First-principles data

ordered GaP0.25As0.75 (space group R3m), ε_[0001] = -4.5%, uniaxial | PET-OMAD-S (machine-learned potential) | volume per atom: 21.5 Å³/atom
rock-salt PbTe (space group Fm-3m), +1.5% uniaxial strain along [001], other dimensions held | DFT-PBE (remark: without LO-TO splitting) | top zone-centre optical mode: 26 cm^-1; vs experiment: unstrained PbTe (rock salt, Fm-3m): highest zone-centre phonon 18 cm⁻¹ (5 K, optical spectroscopy)
SnGeSe2 (space group Cmc21) | rev-vdW-DF2 | volume per atom: 25.7 Å³/atom
GeSiCSn (space group Pmn21), ε_[001] = +2%, uniaxial | PBEsol+D3(BJ) | energy relative to the unstrained structure: 2.450 meV per atom | uniaxial stress σ (positive in tension): 2.203 GPa